DFT results

According to PET-OMat-S (machine-learned potential), tetragonal Hg₅S₄Se [#119] has a G_VRH of 16.56 GPa, a Hill-averaged Young's modulus of 44.46 GPa, an elastic tensor component C11 of 75.27 GPa, an elastic tensor component C12 of 24.63 GPa, an elastic tensor component C13 of 41.21 GPa and an elastic tensor component C33 of 58.70 GPa.
At the DFT-PBEsol level, Li7SbO6 [R3] shows a G_VRH of 57.25 GPa, a Hill-averaged Young's modulus of 142.5 GPa, an elastic tensor component C11 of 158.7 GPa, an elastic tensor component C12 of 57.66 GPa and an elastic tensor component C13 of 59.02 GPa.
At the PET-OMat-S (machine-learned potential) level, rhombohedral LuTaP₂Cl₂ [#166] shows a G_VRH of 16.93 GPa, a Hill-averaged Young's modulus of 46.11 GPa, an elastic tensor component C11 of 96.61 GPa, an elastic tensor component C12 of 66.15 GPa, an elastic tensor component C13 of 45.46 GPa and an elastic tensor component C33 of 50.15 GPa.
At the MACE-MPA-0 (machine-learned potential) level, tetragonal strontium dioxide [#139] shows a G_VRH of 40.38 GPa, a Hill-averaged Young's modulus of 104.2 GPa, an elastic tensor component C11 of 151.8 GPa, an elastic tensor component C12 of 52.55 GPa, an elastic tensor component C13 of 48.72 GPa and an elastic tensor component C33 of 142.3 GPa.
According to PET-OMAD-S (machine-learned potential), tetragonal niobium monoarsenide [#109] has a G_VRH of 75.12 GPa, a Hill-averaged Young's modulus of 194.0 GPa, an elastic tensor component C11 of 242.4 GPa, an elastic tensor component C12 of 147.4 GPa, an elastic tensor component C13 of 109.9 GPa and an elastic tensor component C33 of 195.8 GPa.
According to MACE-MPA-0 (machine-learned potential), Sr2HfRuO6 [C2/m] has a G_VRH of 53.43 GPa and a Hill-averaged Young's modulus of 144.0 GPa.
According to DFT-PBE, tetragonal SnSi₄Ge₅ [#119] has a G_VRH of 48.79 GPa, a Hill-averaged Young's modulus of 117.7 GPa, an elastic tensor component C11 of 139.4 GPa, an elastic tensor component C12 of 18.23 GPa and an elastic tensor component C13 of 42.33 GPa.
At the PET-OMat-S (machine-learned potential) level, monoclinic K₂Hg₃Si₂S₈ [#5] shows a G_VRH of 8.12 GPa, a Hill-averaged Young's modulus of 21.00 GPa, a Hill-averaged Poisson ratio of 0.293, a speed of sound (longitudinal, polycrystalline) of 2.617 km s⁻¹, a transverse elastic wave velocity in the polycrystal of 1.415 km s⁻¹ and a θD from elastic constants of 156.5 K.
According to SevenNet-0 (machine-learned potential), orthorhombic yttrium orthoniobate [#65] has a G_VRH of 56.11 GPa, a Hill-averaged Young's modulus of 150.3 GPa, a Hill-averaged Poisson ratio of 0.339, a speed of sound (longitudinal, polycrystalline) of 6.852 km s⁻¹, a transverse elastic wave velocity in the polycrystal of 3.379 km s⁻¹ and a θD from elastic constants of 470.4 K.
At the DFT-PBE level, trigonal Pb₂CdSe₃ [#164] shows a G_VRH of 20.01 GPa, a Hill-averaged Young's modulus of 53.09 GPa, an elastic tensor component C11 of 75.37 GPa, an elastic tensor component C12 of 39.44 GPa and an elastic tensor component C13 of 38.83 GPa.
According to PET-OMAD-S (machine-learned potential), tetragonal TiTa₄Ru₅ [#123] has a G_VRH of 75.06 GPa, a Hill-averaged Young's modulus of 204.5 GPa, an elastic tensor component C11 of 362.5 GPa, an elastic tensor component C12 of 154.8 GPa, an elastic tensor component C13 of 218.6 GPa and an elastic tensor component C33 of 317.8 GPa.
At the PET-OMat-S (machine-learned potential) level, In5AlSb6 [Cm] shows a G_VRH of 17.72 GPa, a Hill-averaged Young's modulus of 46.42 GPa, a Hill-averaged Poisson ratio of 0.310, an empirically predicted hardness HV of 2.676 GPa, a speed of sound (longitudinal, polycrystalline) of 3.517 km s⁻¹ and a transverse elastic wave velocity in the polycrystal of 1.846 km s⁻¹.
According to DFT-PBEsol, monoclinic Ga₄P₂AsSb [#8] has a G_VRH of 43.51 GPa, a Hill-averaged Young's modulus of 108.2 GPa, a Hill-averaged Poisson ratio of 0.244, an empirically predicted hardness HV of 6.569 GPa and a speed of sound (longitudinal, polycrystalline) of 5.105 km s⁻¹.
According to MACE-MPA-0 (machine-learned potential), wurtzite mercury(II) telluride [#186] (on the lattice of CdTe) has a G_VRH of 12.94 GPa, a Hill-averaged Young's modulus of 34.62 GPa, an elastic tensor component C11 of 56.40 GPa, an elastic tensor component C12 of 31.23 GPa, an elastic tensor component C13 of 22.51 GPa and an elastic tensor component C33 of 55.99 GPa. Measurements on unstrained HgTe (F-43m) find a shear modulus of 14.7 GPa and a Young's modulus of 39.4 GPa (290 K, Hill average from single-crystal stiffnesses).
At the SevenNet-l3i5 (machine-learned potential) level, monoclinic ZrMoSi₄ [#3] shows a G_VRH of 61.09 GPa and a Hill-averaged Young's modulus of 162.1 GPa.
According to PET-MAD-S 1.6 (machine-learned potential), orthorhombic Cu₃PSb [#25] (remark: doubtful: it relaxed to a cell whose proportions differ from the given one's by over 8%) has a G_VRH of 18.80 GPa and a Hill-averaged Young's modulus of 51.28 GPa.
At the SevenNet-l3i5 (machine-learned potential) level, trigonal HfMoN₂ [#164] shows a G_VRH of 97.69 GPa, a Hill-averaged Young's modulus of 268.1 GPa, an elastic tensor component C11 of 441.2 GPa, an elastic tensor component C12 of 260.8 GPa, an elastic tensor component C13 of 293.0 GPa and an elastic tensor component C33 of 633.6 GPa.
At the SevenNet-0 (machine-learned potential) level, rhombohedral Ni₂Cu₅ [#166] shows a G_VRH of 41.91 GPa, a Hill-averaged Young's modulus of 115.2 GPa, an elastic tensor component C11 of 218.7 GPa, an elastic tensor component C12 of 126.6 GPa, an elastic tensor component C13 of 111.0 GPa and an elastic tensor component C33 of 239.3 GPa.
At the PET-OMat-S (machine-learned potential) level, trigonal InAlN₂ [#156] shows a G_VRH of 73.54 GPa, a Hill-averaged Young's modulus of 189.2 GPa, an elastic tensor component C11 of 247.7 GPa, an elastic tensor component C12 of 95.17 GPa, an elastic tensor component C13 of 88.13 GPa and an elastic tensor component C33 of 293.7 GPa.
At the MACE-MPA-0 (machine-learned potential) level, tetragonal NaYBiI [#123] shows a G_VRH of 17.82 GPa, a Hill-averaged Young's modulus of 45.84 GPa, an elastic tensor component C11 of 67.44 GPa, an elastic tensor component C12 of 39.72 GPa, an elastic tensor component C13 of 15.20 GPa and an elastic tensor component C33 of 55.39 GPa.
At the PET-OMat-S (machine-learned potential) level, trigonal AuAgSn₂ [#156] shows a G_VRH of 12.25 GPa, a Hill-averaged Young's modulus of 34.46 GPa, an elastic tensor component C11 of 71.17 GPa, an elastic tensor component C12 of 61.74 GPa, an elastic tensor component C13 of 45.00 GPa and an elastic tensor component C33 of 111.0 GPa.
According to PET-OMat-S (machine-learned potential), GaY3N4 [P-43m] has a G_VRH of 32.39 GPa, a Hill-averaged Young's modulus of 88.47 GPa, an elastic tensor component C11 of 137.2 GPa, an elastic tensor component C12 of 96.14 GPa, an elastic tensor component C44 of 43.98 GPa and a Hill-averaged Poisson ratio of 0.366.
According to SevenNet-l3i5 (machine-learned potential), monoclinic Sc₅Al₂N₇ [#12] has a G_VRH of 132.7 GPa, a Hill-averaged Young's modulus of 327.6 GPa, a Hill-averaged Poisson ratio of 0.235, a speed of sound (longitudinal, polycrystalline) of 9.606 km s⁻¹, a transverse elastic wave velocity in the polycrystal of 5.657 km s⁻¹ and a θD from elastic constants of 844.9 K.
At the MACE-MPA-0 (machine-learned potential) level, monoclinic Ag₂SiTe₃ [#9] shows a G_VRH of 10.94 GPa, a Hill-averaged Young's modulus of 29.71 GPa, a Hill-averaged Poisson ratio of 0.357, a speed of sound (longitudinal, polycrystalline) of 2.987 km s⁻¹, a transverse elastic wave velocity in the polycrystal of 1.408 km s⁻¹ and a θD from elastic constants of 149.5 K.
According to PET-OMat-S (machine-learned potential), cubic Ba₂LaFeO₆ [#225] has a G_VRH of 51.73 GPa, a Hill-averaged Young's modulus of 132.4 GPa, a Hill-averaged Poisson ratio of 0.280, a speed of sound (longitudinal, polycrystalline) of 5.257 km s⁻¹, a transverse elastic wave velocity in the polycrystal of 2.908 km s⁻¹ and a θD from elastic constants of 388.1 K.
At the PET-OMat-S (machine-learned potential) level, trigonal CaSnPbCl₆ [#149] shows a G_VRH of 10.88 GPa, a Hill-averaged Young's modulus of 28.93 GPa, an elastic tensor component C11 of 43.77 GPa, an elastic tensor component C12 of 25.31 GPa, an elastic tensor component C13 of 22.14 GPa and an elastic tensor component C33 of 32.06 GPa.
According to PBE+D3(BJ), trigonal InAlPSb [#156] has a G_VRH of 29.12 GPa, a Hill-averaged Young's modulus of 74.79 GPa, an elastic tensor component C11 of 101.4 GPa, an elastic tensor component C12 of 40.50 GPa and an elastic tensor component C13 of 28.29 GPa.
According to PET-MAD-S 1.6 (machine-learned potential), CsRbPtCl3Br3 [R3m] has a G_VRH of 6.63 GPa, a Hill-averaged Young's modulus of 16.76 GPa, an elastic tensor component C11 of 21.83 GPa, an elastic tensor component C12 of 7.63 GPa, an elastic tensor component C13 of 6.18 GPa and an elastic tensor component C33 of 23.03 GPa.
At the MACE-MPA-0 (machine-learned potential) level, Be3CdO4 [I-42m] shows a G_VRH of 77.52 GPa, a Hill-averaged Young's modulus of 200.9 GPa, an elastic tensor component C11 of 247.8 GPa, an elastic tensor component C12 of 131.6 GPa, an elastic tensor component C13 of 131.4 GPa and an elastic tensor component C33 of 199.9 GPa.
According to SevenNet-0 (machine-learned potential), CsTlI3 [Pm-3m] has a G_VRH of 2.62 GPa, a Hill-averaged Young's modulus of 7.30 GPa, an elastic tensor component C11 of 17.47 GPa, an elastic tensor component C12 of 7.83 GPa, an elastic tensor component C44 of 1.70 GPa and a Hill-averaged Poisson ratio of 0.390.
According to PET-OMat-S (machine-learned potential), tetragonal Hf₃WO₈ [#115] has a G_VRH of 96.32 GPa, a Hill-averaged Young's modulus of 246.6 GPa, an elastic tensor component C11 of 387.6 GPa, an elastic tensor component C12 of 215.5 GPa, an elastic tensor component C13 of 58.84 GPa and an elastic tensor component C33 of 302.6 GPa.
At the PET-OMat-S (machine-learned potential) level, MnFePdNi5 [P4/mmm] shows a G_VRH of 84.69 GPa, a Hill-averaged Young's modulus of 209.9 GPa, an elastic tensor component C11 of 201.4 GPa, an elastic tensor component C12 of 99.28 GPa, an elastic tensor component C13 of 102.9 GPa and an elastic tensor component C33 of 196.4 GPa.